Task: estimate the r²SCAN result for monoclinic Ge4 Ni3 Pd1 (No. 11).
Answer: formation energy -0.28 eV per atom

Task: estimate the r²SCAN result for monoclinic Ni5 Pd7 (No. 12).
Answer: formation energy 0.01 eV per atom

Q: What does r²SCAN give for monoclinic Al3 Ta1 (No. 12)?
A: The formation energy is -0.02 eV per atom.
Measurements on Al3 Ta1 (I4/mmm) find a formation enthalpy of -95.3 kJ/mol (298 K, Knudsen effusion mass spectrometry).

Task: estimate the r²SCAN result for orthorhombic Al2 Bi6 Ca5 (No. 55).
Answer: formation energy -0.76 eV per atom

Q: What does r²SCAN give for monoclinic Mg32 Mn1 Rh31 Si32 (No. 8)?
A: The formation energy is -0.73 eV per atom.

Q: What does r²SCAN give for orthorhombic Ba1 In5 Pt2 (No. 71)?
A: The formation energy is -0.67 eV per atom.

Q: What does r²SCAN+rVV10 give for half-Heusler ScPdBi (No. 216)?
A: The formation energy is -0.91 eV per atom.

Task: estimate the r²SCAN result for tetragonal Al2 Ge1 Hf1 (No. 119).
Answer: formation energy -0.34 eV per atom

Task: estimate the r²SCAN+D4 result for Ta3Te2 (P-3m1).
Answer: formation energy -0.05 eV per atom

Q: What does r²SCAN+rVV10 give for Hg8Bi (P-1)?
A: The formation energy is 0.02 eV per atom.

Q: What does r²SCAN give for tetragonal B2 Hf3 (No. 127)?
A: The formation energy is -0.48 eV per atom.

Task: estimate the r²SCAN result for tetragonal Al2 Co5 Tc1 (No. 139).
Answer: formation energy -0.18 eV per atom

Task: estimate the r²SCAN result for triclinic C1 Ge8 Si24 Ti16 (No. 1) (spin-restricted).
Answer: formation energy -0.42 eV per atom

Task: estimate the r²SCAN result for hexagonal Al1 B8 Nb2 Ti1 (No. 191).
Answer: formation energy -0.68 eV per atom

Task: estimate the r²SCAN+rVV10 result for Al2CS (P-3m1).
Answer: formation energy -0.73 eV per atom

Q: What does r²SCAN give for tetragonal Al3 N2 Sc9 (No. 123)?
A: The formation energy is -0.92 eV per atom.

Task: estimate the r²SCAN result for orthorhombic Ca1 N16 Nb15 (No. 42).
Answer: formation energy -1.29 eV per atom

Task: estimate the r²SCAN result for cubic Ir7 Lu1 (No. 225).
Answer: formation energy -0.30 eV per atom

Q: What does r²SCAN give for monoclinic In16 Ti47 W1 (No. 8)?
A: The formation energy is -0.18 eV per atom.

Task: estimate the r²SCAN+rVV10 result for monoclinic F1 Se1 Y1 (No. 11).
Answer: formation energy -3.22 eV per atom

Task: estimate the r²SCAN result for cubic Au4 Cu16 In3 Tb1 (No. 215).
Answer: formation energy -0.12 eV per atom

Task: estimate the r²SCANh result for rhombohedral Nb1 S32 Ti15 (No. 166).
Answer: formation energy -1.50 eV per atom

Q: What does GGA-PBEsol give for Mo$_2$GaC MAX phase (No. 194)?
A: The formation energy is -0.19 eV per atom.

Q: What does r²SCAN+rVV10 give for monoclinic S1 Se1 Zr1 (No. 11)?
A: The formation energy is -1.68 eV per atom.

Q: What does r²SCAN give for hexagonal In1 Mg1 Sc1 (No. 194)?
A: The formation energy is -0.39 eV per atom.

Q: What does r²SCAN+U give for sarcopside Fe$_3$(PO$_4$)$_2$?
A: The formation energy is -2.16 eV per atom.

Task: estimate the r²SCAN+rVV10 result for tetragonal Ag1 In1 Po4 Zn2 (No. 121).
Answer: formation energy -0.20 eV per atom

Task: estimate the HSEsol result for ZnTe (F-43m).
Answer: formation energy -0.58 eV per atom
As measured, it has a formation enthalpy of -119 kJ/mol, or -0.618 eV per atom (at 298 K).

Task: estimate the HSEsol result for Ga8BiAs7 (F-43m).
Answer: formation energy -0.36 eV per atom

Q: What does r²SCAN+rVV10 give for MgZn2In (P4/mmm) (no spin)?
A: The formation energy is 0.00 eV per atom.

Task: estimate the r²SCAN result for HoNi2Al5 (Immm).
Answer: formation energy -0.60 eV per atom

Task: estimate the r²SCAN result for trigonal Bi2 Li1 Rh1 (No. 164).
Answer: formation energy -0.32 eV per atom